{"compound": "Mg", "space_group": "Fm-3m", "method": "r2SCAN meta-GGA", "atomic volume [A^3/atom]": 22.6, "measured": "Mg (P63/mmc): volume = 23.24 Å³/atom (diffraction)"}
{"compound": "ordered Ga₀.₅In₁.₅O₃", "space_group": "No. 146", "method": "DFT (PBE)", "formation energy from the elements [eV per atom]": -1.60}
{"compound": "GeSSe", "space_group": "No. 156", "method": "rev-vdW-DF2", "remark": "without LO-TO splitting", "highest Γ-point phonon frequency [cm-1]": 332}
{"compound": "ZrGeSi₂O₈", "space_group": "No. 10", "method": "rigid-ion Morse (force field)", "atomic volume [A^3/atom]": 9.7}
{"compound": "Cs₂Ba₂Cl₃Br₃", "space_group": "No. 25", "method": "optB88-vdW", "remark": "doubtful: it includes the strain energy of another functional's geometry", "formation energy from the elements [eV per atom]": -2.43}
{"compound": "GaBP2", "space_group": "P3m1", "method": "PW91", "softest optical mode frequency at q = 0 (negative if unstable) [cm-1]": 116.9}
{"compound": "Co5Ge2Si3", "space_group": "P4/mmm", "system": "+2.25% biaxial strain in the (001) plane", "method": "r2SCAN meta-GGA", "DOS near E_F (about ±0.2 eV) [states/eV per atom]": 0.300, "near-E_F spin polarization [%]": -18.92, "maximum spin magnetic moment on a single atom [μB]": 0.914}
{"compound": "delta-WN", "space_group": "P-6m2", "system": "+1.2% uniaxial strain along [1-100]", "method": "PET-MAD-S 1.6 (machine-learned potential)", "energy relative to the unstrained structure [meV per atom]": 1.897, "applied uniaxial stress (σ > 0 for tension) [GPa]": 4.861}
{"compound": "baddeleyite-type TiO₂", "system": "at 16 GPa", "method": "PET-MAD-S 1.6 (machine-learned potential)", "atomic volume [A^3/atom]": 8.9, "measured": "TiO2 (P21/c) at ambient pressure: volume = 8.68 Å³/atom (diffraction)"}
{"compound": "Ga₅P₂As₂Sb", "space_group": "No. 8", "system": "+1% biaxial strain in the (001) plane", "method": "HSE06@PBE", "calculated energy band gap [eV]": 1.24}
{"compound": "Sc2In3AlN6", "space_group": "Amm2", "method": "DFT (PBE)", "calculated E_g (direct) [eV]": 1.522}
{"compound": "NaHS", "space_group": "No. 11", "method": "DFT (PBEsol)", "distance from sulfur to the closest atom in its first coordination shell [Å]": 1.366, "longest center-to-vertex distance in the S coordination polyhedron [Å]": 1.366}
{"compound": "SbTaP₂I₂", "space_group": "No. 187", "system": "at 1.5 GPa", "method": "DFT (PBEsol)", "DOS near E_F (about ±0.2 eV) [states/eV per atom]": 0.412}
{"compound": "Zn6SeS2Te3", "space_group": "P31m", "system": "+1.6% biaxial strain in the (0001) plane", "method": "HSE06@PBE", "calculated E_g (direct) [eV]": 1.188}
{"compound": "Sn₃SSe₅", "space_group": "No. 146", "method": "PBE+D3", "remark": "doubtful: it includes the strain energy of another functional's geometry", "formation energy from the elements [eV per atom]": -0.38}
{"compound": "SrFCl", "space_group": "No. 194", "method": "revPBE", "formation energy from the elements [eV per atom]": -3.30}
{"compound": "Ge₃SSe₂", "space_group": "No. 71", "method": "PET-MAD-S 1.6 (machine-learned potential)", "remark": "without LO-TO splitting", "highest Γ-point phonon frequency [cm-1]": 174}
{"compound": "Sn₂ZnO₃", "space_group": "No. 35", "system": "at 6 GPa", "method": "r²SCAN+D3(BJ)", "atomic volume [A^3/atom]": 14.8}
{"compound": "Sr₂CdFeO₄", "space_group": "No. 139", "method": "BLYP", "remark": "doubtful", "DOS near E_F (about ±0.2 eV) [states/eV per atom]": 0.587, "near-E_F spin polarization [%]": -72.07}
{"compound": "CrNbO4", "space_group": "Cmcm", "method": "DFT (PBEsol)", "remark": "not the ground state", "formation energy from the elements [eV per atom]": -2.33}
{"compound": "ordered WSe₁.₇₅Te₀.₂₅", "space_group": "No. 6", "system": "+1.6% biaxial strain in the (001) plane", "method": "GFN1-xTB (tight binding)", "calculated E_g (direct) [eV]": 1.406}
{"compound": "Ag", "method": "DFT (PBE)", "DOS near E_F (about ±0.2 eV) [states/eV per atom]": 0.275, "mean Fermi velocity ⟨v_F⟩ [10⁵ m/s]": 13.93, "polycrystalline shear modulus in the Voigt-Reuss-Hill approximation [GPa]": 27.43, "aggregate Young's modulus Y (VRH) [GPa]": 74.78, "single-crystal elastic constant C11 [GPa]": 110.6, "single-crystal elastic constant C12 [GPa]": 81.04, "measured": "shear modulus = 30.3 GPa (fcc), Young's modulus = 75 GPa (fcc), C11 = 120 GPa (fcc, single crystal, 298 K), C12 = 92 GPa (cubic, 298 K)"}
{"compound": "TiCrO₂", "space_group": "No. 164", "method": "DFT (PBE)", "mean Fermi velocity ⟨v_F⟩ [10⁵ m/s]": 1.980}
{"compound": "Ti2CN", "space_group": "P4/mmm", "system": "+1.6% uniaxial strain along [100], other dimensions held", "method": "DFT (PBEsol)", "softest optical mode frequency at q = 0 (negative if unstable) [cm-1]": 291.6}